First-principles data

| formula | symmetry | functional | result | measured |
|---|---|---|---|---|
| La4O4Se3 | Amm2 | DFT-r2SCAN | share of the lattice thermal conductivity that is tunnelling between modes at 300 K by the Boltzmann equation in r2SCAN 5 %; ratio of the best direction's lattice thermal conductivity to the worst's at 300 K by the Boltzmann equation in r2SCAN 2.15; lattice thermal conductivity in its worst direction at 300 K by the Boltzmann equation in r2SCAN 2.76 W/(m K); mean width of the phonons, as a share of their frequency, at 300 K by the Boltzmann equation in r2SCAN 1.8 %; lattice thermal conductivity in its best direction at 300 K by the Boltzmann equation in r2SCAN 5.94 W/(m K); free path beyond which half of the heat is carried at 300 K by the Boltzmann equation in r2SCAN 25.6 nm | - |
| orthorhombic CaTiO3 | - | DFT-r2SCAN | share of the lattice thermal conductivity that is tunnelling between modes at 300 K by the Boltzmann equation in r2SCAN 42 %; ratio of the best direction's lattice thermal conductivity to the worst's at 300 K by the Boltzmann equation in r2SCAN 1.15; lattice thermal conductivity in its worst direction at 300 K by the Boltzmann equation in r2SCAN 2.94 W/(m K); mean width of the phonons, as a share of their frequency, at 300 K by the Boltzmann equation in r2SCAN 6.1 %; lattice thermal conductivity in its best direction at 300 K by the Boltzmann equation in r2SCAN 3.38 W/(m K); free path beyond which half of the heat is carried at 300 K by the Boltzmann equation in r2SCAN 1.5 nm | - |
| wolframite-type GaTaO4 | P2/c | DFT-r2SCAN | share of the lattice thermal conductivity that is tunnelling between modes at 300 K by the Boltzmann equation in r2SCAN 5 %; ratio of the best direction's lattice thermal conductivity to the worst's at 300 K by the Boltzmann equation in r2SCAN 1.72; share of the heat-carrying phonons' scattering that is by four-phonon collisions at 300 K by the Boltzmann equation in r2SCAN 3 % | - |
| Li2Ga3SbO8 | R-3m | Boltzmann equation in r2SCAN | share of the lattice thermal conductivity that is tunnelling between modes at 300 K by the Boltzmann equation in r2SCAN 3 %; mean lattice thermal conductivity at 300 K by the Boltzmann equation in r2SCAN 13.85 W/(m K); ratio of the lattice thermal conductivity in r2SCAN at 300 K in the best direction to that in the worst 1.2; lattice thermal conductivity in r2SCAN at 300 K in the worst direction 13.13 W/(m K); mean width of the phonons, as a share of their frequency, in r2SCAN at 300 K 1.6 % | - |
| Na3MoO3F3 | R3 | DFT-r2SCAN | share of the lattice thermal conductivity that is tunnelling between modes at 300 K by the Boltzmann equation in r2SCAN 16 %; ratio of the best direction's lattice thermal conductivity to the worst's at 300 K by the Boltzmann equation in r2SCAN 1.25; lattice thermal conductivity in its worst direction at 300 K by the Boltzmann equation in r2SCAN 1.79 W/(m K); mean width of the phonons, as a share of their frequency, at 300 K by the Boltzmann equation in r2SCAN 4.3 %; lattice thermal conductivity in its best direction at 300 K by the Boltzmann equation in r2SCAN 2.24 W/(m K); free path beyond which half of the heat is carried at 300 K by the Boltzmann equation in r2SCAN 13.4 nm | - |
| SrBiO2Cl | Cmcm | Boltzmann equation in r2SCAN | share of the lattice thermal conductivity that is tunnelling between modes at 300 K by the Boltzmann equation in r2SCAN 5 %; mean lattice thermal conductivity in r2SCAN at 300 K 3.04 W/(m K); ratio of the best direction's lattice thermal conductivity to the worst's at 300 K by the Boltzmann equation in r2SCAN 5.18; lattice thermal conductivity in its worst direction at 300 K by the Boltzmann equation in r2SCAN 0.97 W/(m K); mean width of the phonons, as a share of their frequency, at 300 K by the Boltzmann equation in r2SCAN 3.0 % | - |
| Be3WN4 | I-42m | Boltzmann equation in r2SCAN | share of the lattice thermal conductivity that is tunnelling between modes at 300 K by the Boltzmann equation in r2SCAN 0.0 %; mean lattice thermal conductivity in r2SCAN at 300 K 53.7 W/(m K); ratio of the best direction's lattice thermal conductivity to the worst's at 300 K by the Boltzmann equation in r2SCAN 1.03; lattice thermal conductivity in its worst direction at 300 K by the Boltzmann equation in r2SCAN 52.58 W/(m K); mean width of the phonons, as a share of their frequency, at 300 K by the Boltzmann equation in r2SCAN 0.4 % | - |
| NaSrLaF6 | P3 | DFT-r2SCAN | share of the lattice thermal conductivity that is tunnelling between modes at 300 K by the Boltzmann equation in r2SCAN 11 %; ratio of the best direction's lattice thermal conductivity to the worst's at 300 K by the Boltzmann equation in r2SCAN 1.76; share of the heat-carrying phonons' scattering that is by four-phonon collisions at 300 K by the Boltzmann equation in r2SCAN 7 % | - |
| LiCaGaN2 | P21/c | DFT-r2SCAN | share of the lattice thermal conductivity that is tunnelling between modes at 300 K by the Boltzmann equation in r2SCAN 5 %; ratio of the best direction's lattice thermal conductivity to the worst's at 300 K by the Boltzmann equation in r2SCAN 1.35; lattice thermal conductivity in its worst direction at 300 K by the Boltzmann equation in r2SCAN 7.15 W/(m K); mean width of the phonons, as a share of their frequency, at 300 K by the Boltzmann equation in r2SCAN 1.7 %; lattice thermal conductivity in its best direction at 300 K by the Boltzmann equation in r2SCAN 9.63 W/(m K); free path beyond which half of the heat is carried at 300 K by the Boltzmann equation in r2SCAN 60.5 nm | - |
| OsAsP | P2/m | Boltzmann equation in r2SCAN | share of the lattice thermal conductivity that is tunnelling between modes at 300 K by the Boltzmann equation in r2SCAN 0.0 %; mean lattice thermal conductivity in r2SCAN at 300 K 28.3 W/(m K); ratio of the best direction's lattice thermal conductivity to the worst's at 300 K by the Boltzmann equation in r2SCAN 1.35; lattice thermal conductivity in its worst direction at 300 K by the Boltzmann equation in r2SCAN 24.02 W/(m K); mean width of the phonons, as a share of their frequency, at 300 K by the Boltzmann equation in r2SCAN 0.5 % | - |
| ZnGa2TiN4 | Pc | Boltzmann equation in r2SCAN | share of the lattice thermal conductivity that is tunnelling between modes at 300 K by the Boltzmann equation in r2SCAN 0.0 %; mean lattice thermal conductivity at 300 K by the Boltzmann equation in r2SCAN 53.96 W/(m K); ratio of the best direction's lattice thermal conductivity to the worst's at 300 K by the Boltzmann equation in r2SCAN 1.10; lattice thermal conductivity in r2SCAN at 300 K in the worst direction 51.70 W/(m K); mean width of the phonons, as a share of their frequency, at 300 K by the Boltzmann equation in r2SCAN 0.6 % | - |
| LiBiPd2O4 | P4/nmm | DFT-r2SCAN | share of the lattice thermal conductivity that is tunnelling between modes at 300 K by the Boltzmann equation in r2SCAN 1 %; ratio of the best direction's lattice thermal conductivity to the worst's at 300 K by the Boltzmann equation in r2SCAN 2.23; lattice thermal conductivity in its worst direction at 300 K by the Boltzmann equation in r2SCAN 7.24 W/(m K); mean width of the phonons, as a share of their frequency, at 300 K by the Boltzmann equation in r2SCAN 0.8 %; lattice thermal conductivity in its best direction at 300 K by the Boltzmann equation in r2SCAN 16.13 W/(m K); free path beyond which half of the heat is carried at 300 K by the Boltzmann equation in r2SCAN 114.7 nm | - |
| Ca2Mg(BO3)2 | C2/m | Boltzmann equation in r2SCAN | share of the lattice thermal conductivity that is tunnelling between modes at 300 K by the Boltzmann equation in r2SCAN 16 %; mean lattice thermal conductivity in r2SCAN at 300 K 3.56 W/(m K); ratio of the best direction's lattice thermal conductivity to the worst's at 300 K by the Boltzmann equation in r2SCAN 1.20; lattice thermal conductivity in its worst direction at 300 K by the Boltzmann equation in r2SCAN 3.23 W/(m K); mean width of the phonons, as a share of their frequency, at 300 K by the Boltzmann equation in r2SCAN 3.4 % | - |
| CaMg2As2 | P-3m1 | Boltzmann equation in r2SCAN | share of the lattice thermal conductivity that is tunnelling between modes at 300 K by the Boltzmann equation in r2SCAN 1 %; mean lattice thermal conductivity at 300 K by the Boltzmann equation in r2SCAN 6.89 W/(m K); ratio of the best direction's lattice thermal conductivity to the worst's at 300 K by the Boltzmann equation in r2SCAN 1.23; lattice thermal conductivity in its worst direction at 300 K by the Boltzmann equation in r2SCAN 5.98 W/(m K); mean width of the phonons, as a share of their frequency, at 300 K by the Boltzmann equation in r2SCAN 1.0 %; lattice thermal conductivity in r2SCAN at 300 K in grains of 50 nm 4.1 W/(m K) | - |
| perovskite LaLuO3 | - | DFT-r2SCAN | share of the lattice thermal conductivity that is tunnelling between modes at 300 K by the Boltzmann equation in r2SCAN 16 %; ratio of the lattice thermal conductivity in r2SCAN at 300 K in the best direction to that in the worst 1.1; lattice thermal conductivity in r2SCAN at 300 K in the worst direction 2.75 W/(m K); mean width of the phonons, as a share of their frequency, in r2SCAN at 300 K 4.1 %; lattice thermal conductivity in its best direction at 300 K by the Boltzmann equation in r2SCAN 2.89 W/(m K); free path beyond which half of the heat is carried at 300 K by the Boltzmann equation in r2SCAN 40.5 nm | - |
| CsZn4P3 | P4/mmm | DFT-r2SCAN | share of the lattice thermal conductivity that is tunnelling between modes at 300 K by the Boltzmann equation in r2SCAN 7 %; ratio of the best direction's lattice thermal conductivity to the worst's at 300 K by the Boltzmann equation in r2SCAN 2.43; share of the heat-carrying phonons' scattering that is by four-phonon collisions at 300 K by the Boltzmann equation in r2SCAN 15 % | - |
| RuTe2 | Pa-3 | DFT-r2SCAN | share of the lattice thermal conductivity that is tunnelling between modes at 300 K by the Boltzmann equation in r2SCAN 2 %; ratio of the best direction's lattice thermal conductivity to the worst's at 300 K by the Boltzmann equation in r2SCAN 1.00; lattice thermal conductivity in its worst direction at 300 K by the Boltzmann equation in r2SCAN 17.06 W/(m K); mean width of the phonons, as a share of their frequency, at 300 K by the Boltzmann equation in r2SCAN 0.2 %; lattice thermal conductivity in its best direction at 300 K by the Boltzmann equation in r2SCAN 17.06 W/(m K); free path beyond which half of the heat is carried at 300 K by the Boltzmann equation in r2SCAN 58.6 nm | - |
| GaB2P3O12 | C2 | Boltzmann equation in r2SCAN | share of the lattice thermal conductivity that is tunnelling between modes at 300 K by the Boltzmann equation in r2SCAN 3 %; mean lattice thermal conductivity at 300 K by the Boltzmann equation in r2SCAN 11.49 W/(m K); ratio of the lattice thermal conductivity in r2SCAN at 300 K in the best direction to that in the worst 1.4; lattice thermal conductivity in r2SCAN at 300 K in the worst direction 9.85 W/(m K); mean width of the phonons, as a share of their frequency, in r2SCAN at 300 K 1.0 % | - |
| vysotskite (PdS) | P42/m | DFT-r2SCAN | share of the lattice thermal conductivity that is tunnelling between modes at 300 K by the Boltzmann equation in r2SCAN 1 %; ratio of the best direction's lattice thermal conductivity to the worst's at 300 K by the Boltzmann equation in r2SCAN 1.32; lattice thermal conductivity in its worst direction at 300 K by the Boltzmann equation in r2SCAN 18.01 W/(m K); mean width of the phonons, as a share of their frequency, at 300 K by the Boltzmann equation in r2SCAN 0.3 %; lattice thermal conductivity in its best direction at 300 K by the Boltzmann equation in r2SCAN 23.80 W/(m K); free path beyond which half of the heat is carried at 300 K by the Boltzmann equation in r2SCAN 150.1 nm | - |
| LuAsO4 | I41/amd | Boltzmann equation in r2SCAN | share of the lattice thermal conductivity that is tunnelling between modes at 300 K by the Boltzmann equation in r2SCAN 3 %; mean lattice thermal conductivity in r2SCAN at 300 K 10.6 W/(m K); ratio of the best direction's lattice thermal conductivity to the worst's at 300 K by the Boltzmann equation in r2SCAN 1.28; lattice thermal conductivity in its worst direction at 300 K by the Boltzmann equation in r2SCAN 9.73 W/(m K); mean width of the phonons, as a share of their frequency, at 300 K by the Boltzmann equation in r2SCAN 1.4 % | - |
| LiSmP4O12 | C2/c | Boltzmann equation in r2SCAN | share of the lattice thermal conductivity that is tunnelling between modes at 300 K by the Boltzmann equation in r2SCAN 11 %; mean lattice thermal conductivity at 300 K by the Boltzmann equation in r2SCAN 3.23 W/(m K); ratio of the lattice thermal conductivity in r2SCAN at 300 K in the best direction to that in the worst 1.2; lattice thermal conductivity in r2SCAN at 300 K in the worst direction 3.03 W/(m K); mean width of the phonons, as a share of their frequency, in r2SCAN at 300 K 1.7 % | - |
| corundum-type In2O3 | - | DFT-r2SCAN | share of the lattice thermal conductivity that is tunnelling between modes at 300 K by the Boltzmann equation in r2SCAN 2 %; ratio of the best direction's lattice thermal conductivity to the worst's at 300 K by the Boltzmann equation in r2SCAN 1.00; lattice thermal conductivity in its worst direction at 300 K by the Boltzmann equation in r2SCAN 15.95 W/(m K); mean width of the phonons, as a share of their frequency, in r2SCAN at 300 K 1.8 %; lattice thermal conductivity in its best direction at 300 K by the Boltzmann equation in r2SCAN 15.97 W/(m K); free path beyond which half of the heat is carried at 300 K by the Boltzmann equation in r2SCAN 112.7 nm | - |
| Tm6UO12 | R-3 | Boltzmann equation in r2SCAN | share of the lattice thermal conductivity that is tunnelling between modes at 300 K by the Boltzmann equation in r2SCAN 9 %; mean lattice thermal conductivity in r2SCAN at 300 K 5.16 W/(m K); ratio of the best direction's lattice thermal conductivity to the worst's at 300 K by the Boltzmann equation in r2SCAN 1.35; lattice thermal conductivity in its worst direction at 300 K by the Boltzmann equation in r2SCAN 4.62 W/(m K); mean width of the phonons, as a share of their frequency, in r2SCAN at 300 K 2.0 % | - |
| Cu2O | Pn-3m | DFT-r2SCAN | share of the lattice thermal conductivity that is tunnelling between modes at 300 K by the Boltzmann equation in r2SCAN 6 %; ratio of the best direction's lattice thermal conductivity to the worst's at 300 K by the Boltzmann equation in r2SCAN 1.00; lattice thermal conductivity in its worst direction at 300 K by the Boltzmann equation in r2SCAN 3.84 W/(m K); mean width of the phonons, as a share of their frequency, in r2SCAN at 300 K 3.5 %; lattice thermal conductivity in its best direction at 300 K by the Boltzmann equation in r2SCAN 3.84 W/(m K); free path beyond which half of the heat is carried at 300 K by the Boltzmann equation in r2SCAN 6.2 nm | - |
| BaNd2S4 | I-42d | Boltzmann equation in r2SCAN | share of the lattice thermal conductivity that is tunnelling between modes at 300 K by the Boltzmann equation in r2SCAN 16 %; mean lattice thermal conductivity at 300 K by the Boltzmann equation in r2SCAN 1.29 W/(m K); ratio of the lattice thermal conductivity in r2SCAN at 300 K in the best direction to that in the worst 1.0; lattice thermal conductivity in r2SCAN at 300 K in the worst direction 1.27 W/(m K); mean width of the phonons, as a share of their frequency, in r2SCAN at 300 K 3.0 % | - |
| Ba3SrB8S16 | P422 | Boltzmann equation in r2SCAN | share of the lattice thermal conductivity that is tunnelling between modes at 300 K by the Boltzmann equation in r2SCAN 4 %; mean lattice thermal conductivity at 300 K by the Boltzmann equation in r2SCAN 7.26 W/(m K); mean width of the phonons, as a share of their frequency, in r2SCAN at 300 K 1.6 % | - |
| LaB3O6 | C2/c | Boltzmann equation in r2SCAN | share of the lattice thermal conductivity that is tunnelling between modes at 300 K by the Boltzmann equation in r2SCAN 8 %; mean lattice thermal conductivity in r2SCAN at 300 K 5.7 W/(m K); ratio of the best direction's lattice thermal conductivity to the worst's at 300 K by the Boltzmann equation in r2SCAN 3.07; lattice thermal conductivity in its worst direction at 300 K by the Boltzmann equation in r2SCAN 3.34 W/(m K); mean width of the phonons, as a share of their frequency, at 300 K by the Boltzmann equation in r2SCAN 1.6 % | - |
| ScAlCO | P63mc | Boltzmann equation in r2SCAN | share of the lattice thermal conductivity that is tunnelling between modes at 300 K by the Boltzmann equation in r2SCAN 1 %; mean lattice thermal conductivity in r2SCAN at 300 K 26.4 W/(m K); ratio of the best direction's lattice thermal conductivity to the worst's at 300 K by the Boltzmann equation in r2SCAN 1.17; lattice thermal conductivity in its worst direction at 300 K by the Boltzmann equation in r2SCAN 23.68 W/(m K); mean width of the phonons, as a share of their frequency, at 300 K by the Boltzmann equation in r2SCAN 0.9 % | - |
| Na3AgSn2O6 | C2/m | DFT-r2SCAN | share of the lattice thermal conductivity that is tunnelling between modes at 300 K by the Boltzmann equation in r2SCAN 14 %; ratio of the best direction's lattice thermal conductivity to the worst's at 300 K by the Boltzmann equation in r2SCAN 1.93; lattice thermal conductivity in its worst direction at 300 K by the Boltzmann equation in r2SCAN 1.77 W/(m K); mean width of the phonons, as a share of their frequency, in r2SCAN at 300 K 3.8 %; lattice thermal conductivity in its best direction at 300 K by the Boltzmann equation in r2SCAN 3.41 W/(m K); free path beyond which half of the heat is carried at 300 K by the Boltzmann equation in r2SCAN 12.5 nm | - |
| marcasite FeTe2 | - | Boltzmann equation in r2SCAN | share of the lattice thermal conductivity that is tunnelling between modes at 300 K by the Boltzmann equation in r2SCAN 0.0 %; mean lattice thermal conductivity in r2SCAN at 300 K 18.4 W/(m K); ratio of the best direction's lattice thermal conductivity to the worst's at 300 K by the Boltzmann equation in r2SCAN 1.11; lattice thermal conductivity in its worst direction at 300 K by the Boltzmann equation in r2SCAN 17.52 W/(m K); mean width of the phonons, as a share of their frequency, at 300 K by the Boltzmann equation in r2SCAN 0.4 % | thermal conductivity = 3.36 W/(m K) (polycrystal, 300 K, measured total) |
| Li2MgSiO4 | P21/c | Boltzmann equation in r2SCAN | share of the lattice thermal conductivity that is tunnelling between modes at 300 K by the Boltzmann equation in r2SCAN 6 %; mean lattice thermal conductivity in r2SCAN at 300 K 10.73 W/(m K); ratio of the best direction's lattice thermal conductivity to the worst's at 300 K by the Boltzmann equation in r2SCAN 1.19; lattice thermal conductivity in its worst direction at 300 K by the Boltzmann equation in r2SCAN 9.56 W/(m K); mean width of the phonons, as a share of their frequency, at 300 K by the Boltzmann equation in r2SCAN 1.6 % | - |
| LN-type ZnTiO3 | - | DFT-r2SCAN | share of the lattice thermal conductivity that is tunnelling between modes at 300 K by the Boltzmann equation in r2SCAN 11 %; ratio of the best direction's lattice thermal conductivity to the worst's at 300 K by the Boltzmann equation in r2SCAN 1.10; lattice thermal conductivity in its worst direction at 300 K by the Boltzmann equation in r2SCAN 5.15 W/(m K); mean width of the phonons, as a share of their frequency, at 300 K by the Boltzmann equation in r2SCAN 3.4 %; lattice thermal conductivity in its best direction at 300 K by the Boltzmann equation in r2SCAN 5.64 W/(m K); free path beyond which half of the heat is carried at 300 K by the Boltzmann equation in r2SCAN 34.1 nm | - |